## Ti6ZnAs2 in P-62m, #189
r²SCAN results
phonon-limited in-plane resistivity ρ_ab at 300 K: 125.5 μΩ-cm
e-ph resistivity at 300 K (I ∥ c): 28.74 μΩ-cm
electron-phonon coupling parameter: 0.379
mean free path l_e of conduction electrons at 300 K: 3.459 nm

## V2Ga in I4/mmm, #139, on the lattice of V2Al
GGA-PBEsol results
phonon-limited in-plane resistivity ρ_ab at 300 K: 19.70 μΩ-cm
e-ph resistivity at 300 K (I ∥ c): 123.5 μΩ-cm
electron-phonon coupling parameter: 0.393
mean free path l_e of conduction electrons at 300 K: 3.937 nm

## PtPd2NiGe2 in P-4m2, #115
r²SCAN results
phonon-limited in-plane resistivity ρ_ab at 300 K: 24.66 μΩ-cm
e-ph resistivity at 300 K (I ∥ c): 31.86 μΩ-cm
electron-phonon coupling parameter: 0.201
mean free path l_e of conduction electrons at 300 K: 15.88 nm

## TaV5 in P-3m1, #164
GGA-PBEsol results
remark: doubtful
phonon-limited in-plane resistivity ρ_ab at 300 K: 40.07 μΩ-cm
e-ph resistivity at 300 K (I ∥ c): 33.32 μΩ-cm
electron-phonon coupling parameter: 1.325
mean free path l_e of conduction electrons at 300 K: 1.499 nm

## Zr2Se in P4/nmm, #129
GGA-PBEsol results
phonon-limited in-plane resistivity ρ_ab at 300 K: 65.40 μΩ-cm
e-ph resistivity at 300 K (I ∥ c): 183.8 μΩ-cm
electron-phonon coupling parameter: 1.508
mean free path l_e of conduction electrons at 300 K: 2.937 nm

## LaNi2P2 in I4/mmm, +2% biaxial strain in the (001) plane, other dimensions held
GGA-PBEsol results
phonon-limited in-plane resistivity ρ_ab at 300 K: 37.37 μΩ-cm
e-ph resistivity at 300 K (I ∥ c): 22.19 μΩ-cm
electron-phonon coupling parameter: 0.467
mean free path l_e of conduction electrons at 300 K: 6.302 nm
expt.: unstrained LaNi2P2 (I4/mmm): resistivity = 152 μΩ cm (polycrystal, 300 K, four-probe ac)

## Hf2Ag in I4/mmm
r²SCAN results
phonon-limited in-plane resistivity ρ_ab at 300 K: 17.98 μΩ-cm
e-ph resistivity at 300 K (I ∥ c): 18.73 μΩ-cm
electron-phonon coupling parameter: 0.200
mean free path l_e of conduction electrons at 300 K: 12.93 nm

## T′-lanthanum cuprate, +2% biaxial strain in the (001) plane
GGA-PBEsol results
phonon-limited in-plane resistivity ρ_ab at 300 K: 31.88 μΩ-cm
electron-phonon coupling parameter: 0.248
mean free path l_e of conduction electrons at 300 K: 7.946 nm

## SrScAg2 in P4/mmm, #123
r²SCAN results
phonon-limited in-plane resistivity ρ_ab at 300 K: 21.34 μΩ-cm
e-ph resistivity at 300 K (I ∥ c): 31.02 μΩ-cm
electron-phonon coupling parameter: 0.426
mean free path l_e of conduction electrons at 300 K: 5.251 nm

## V2In in I4/mmm
r²SCAN results
phonon-limited in-plane resistivity ρ_ab at 300 K: 11.86 μΩ-cm
e-ph resistivity at 300 K (I ∥ c): 78.37 μΩ-cm
electron-phonon coupling parameter: 0.271
mean free path l_e of conduction electrons at 300 K: 7.453 nm

## Ti3IrAgIn3 in P-6, #174
r²SCAN results
remark: doubtful
phonon-limited in-plane resistivity ρ_ab at 300 K: 121.0 μΩ-cm
e-ph resistivity at 300 K (I ∥ c): 161.0 μΩ-cm
electron-phonon coupling parameter: 0.430
mean free path l_e of conduction electrons at 300 K: 3.897 nm

## Ta2ZrTiN4 in P3m1, #156
r²SCAN results
phonon-limited in-plane resistivity ρ_ab at 300 K: 79.40 μΩ-cm
e-ph resistivity at 300 K (I ∥ c): 56.58 μΩ-cm
electron-phonon coupling parameter: 0.767
mean free path l_e of conduction electrons at 300 K: 3.216 nm

## LaY2NO2 in P-3m1
r²SCAN results
phonon-limited in-plane resistivity ρ_ab at 300 K: 16.93 μΩ-cm
e-ph resistivity at 300 K (I ∥ c): 30.39 μΩ-cm
electron-phonon coupling parameter: 0.190
mean free path l_e of conduction electrons at 300 K: 16.60 nm

## YTiRu2 in P4/mmm, #123
r²SCAN results
phonon-limited in-plane resistivity ρ_ab at 300 K: 5.476 μΩ-cm
e-ph resistivity at 300 K (I ∥ c): 6.028 μΩ-cm
electron-phonon coupling parameter: 0.165
mean free path l_e of conduction electrons at 300 K: 21.14 nm

## ScZn2 in P-62m
r²SCAN results
phonon-limited in-plane resistivity ρ_ab at 300 K: 51.72 μΩ-cm
e-ph resistivity at 300 K (I ∥ c): 18.30 μΩ-cm
electron-phonon coupling parameter: 0.335
mean free path l_e of conduction electrons at 300 K: 6.229 nm

## La3AgN3 in P4/mmm, #123
r²SCAN results
phonon-limited in-plane resistivity ρ_ab at 300 K: 30.76 μΩ-cm
e-ph resistivity at 300 K (I ∥ c): 65.29 μΩ-cm
electron-phonon coupling parameter: 0.256
mean free path l_e of conduction electrons at 300 K: 7.511 nm

## Au5AgZn in P4/mmm, #123
r²SCAN results
phonon-limited in-plane resistivity ρ_ab at 300 K: 6.648 μΩ-cm
e-ph resistivity at 300 K (I ∥ c): 8.418 μΩ-cm
electron-phonon coupling parameter: 0.371
mean free path l_e of conduction electrons at 300 K: 17.69 nm

## TaRhIr2 in P4/mmm, #123
r²SCAN results
phonon-limited in-plane resistivity ρ_ab at 300 K: 8.158 μΩ-cm
e-ph resistivity at 300 K (I ∥ c): 8.619 μΩ-cm
electron-phonon coupling parameter: 0.217
mean free path l_e of conduction electrons at 300 K: 17.56 nm

## La2CuGaAl6 in P4mm
r²SCAN results
phonon-limited in-plane resistivity ρ_ab at 300 K: 31.93 μΩ-cm
e-ph resistivity at 300 K (I ∥ c): 49.59 μΩ-cm
electron-phonon coupling parameter: 0.267
mean free path l_e of conduction electrons at 300 K: 9.584 nm

## Pd2CuZn6 in P-62m, #189
r²SCAN results
phonon-limited in-plane resistivity ρ_ab at 300 K: 6.616 μΩ-cm
e-ph resistivity at 300 K (I ∥ c): 13.30 μΩ-cm
electron-phonon coupling parameter: 0.334
mean free path l_e of conduction electrons at 300 K: 14.01 nm

## Nb4InC2P in P-6m2, #187
r²SCAN results
phonon-limited in-plane resistivity ρ_ab at 300 K: 24.46 μΩ-cm
e-ph resistivity at 300 K (I ∥ c): 55.73 μΩ-cm
electron-phonon coupling parameter: 0.593
mean free path l_e of conduction electrons at 300 K: 4.940 nm

## CuInSn in P63mc, #186
r²SCAN results
phonon-limited in-plane resistivity ρ_ab at 300 K: 12.82 μΩ-cm
e-ph resistivity at 300 K (I ∥ c): 14.58 μΩ-cm
electron-phonon coupling parameter: 0.631
mean free path l_e of conduction electrons at 300 K: 7.737 nm

## TaSn in I4/mmm, #139, on the lattice of VSn
GGA-PBEsol results
phonon-limited in-plane resistivity ρ_ab at 300 K: 54.52 μΩ-cm
e-ph resistivity at 300 K (I ∥ c): 161.4 μΩ-cm
electron-phonon coupling parameter: 1.507
mean free path l_e of conduction electrons at 300 K: 1.647 nm

## TaPd in P4/mmm
r²SCAN results
phonon-limited in-plane resistivity ρ_ab at 300 K: 15.10 μΩ-cm
e-ph resistivity at 300 K (I ∥ c): 12.72 μΩ-cm
electron-phonon coupling parameter: 0.510
mean free path l_e of conduction electrons at 300 K: 5.709 nm